Simulation summary

ZrScLa2P4 (space group P2/m); r2SCAN; dimensionless electron–phonon coupling λel-ph 0.214; electronic mean free path ℓ at 300 K 12.83 nm
GaNi4Sc (space group Cmmm); r2SCAN; dimensionless electron–phonon coupling λel-ph 0.215; electronic mean free path ℓ at 300 K 9.336 nm
AlLa3O (space group Pm-3m), fixed La3SnO cell; PBEsol; dimensionless electron–phonon coupling λel-ph 0.292; electronic mean free path ℓ at 300 K 8.451 nm
La2NiSi3 (space group Pmm2), on the lattice of Sr2NiSi3; r2SCAN; dimensionless electron–phonon coupling λel-ph 0.542; electronic mean free path ℓ at 300 K 3.362 nm
AlCuTa (space group Imma); r2SCAN; dimensionless electron–phonon coupling λel-ph 0.265; electronic mean free path ℓ at 300 K 6.922 nm
Al2Sr (space group Imma); r2SCAN; dimensionless electron–phonon coupling λel-ph 0.137; electronic mean free path ℓ at 300 K 22.72 nm
Be (space group P63/mmc), +5.4% shear strain between [0001] and [11-20]; r2SCAN; dimensionless electron–phonon coupling λel-ph 0.182; electronic mean free path ℓ at 300 K 60.00 nm [measured: unstrained Be (P63/mmc): electron–phonon coupling constant = 0.24 (recommended thermodynamic lambda)]
Zr4C3N (space group Cmmm); r2SCAN; dimensionless electron–phonon coupling λel-ph 0.363; electronic mean free path ℓ at 300 K 11.40 nm
TaW2 (space group Cmmm); PBEsol; dimensionless electron–phonon coupling λel-ph 0.184; electronic mean free path ℓ at 300 K 24.03 nm
ZrNb3C4 (space group Pm-3m); PBEsol; dimensionless electron–phonon coupling λel-ph 0.738; electronic mean free path ℓ at 300 K 4.539 nm
MoW2Zr2Ta (space group Amm2); r2SCAN; dimensionless electron–phonon coupling λel-ph 1.298; electronic mean free path ℓ at 300 K 3.141 nm
IrTiGe (space group F-43m); r2SCAN (remark: doubtful); dimensionless electron–phonon coupling λel-ph 1.507; electronic mean free path ℓ at 300 K 0.847 nm [measured: IrTiGe (Pnma): electron–phonon coupling constant = 0.48 (polycrystal, by McMillan's formula, McMillan formula from Tc and Debye temperature)]
Ru2RhTa (space group I-4m2); r2SCAN (remark: doubtful); dimensionless electron–phonon coupling λel-ph 0.642
Hf2ZrRh (space group P4/mmm); PBEsol (remark: doubtful); dimensionless electron–phonon coupling λel-ph 0.743
TaB3 (space group C2/m), on the lattice of VB3; r2SCAN; dimensionless electron–phonon coupling λel-ph 0.156; electronic mean free path ℓ at 300 K 41.65 nm
PtRu (space group Pmma), fixed RuRh cell; PBEsol; dimensionless electron–phonon coupling λel-ph 0.486; electronic mean free path ℓ at 300 K 4.302 nm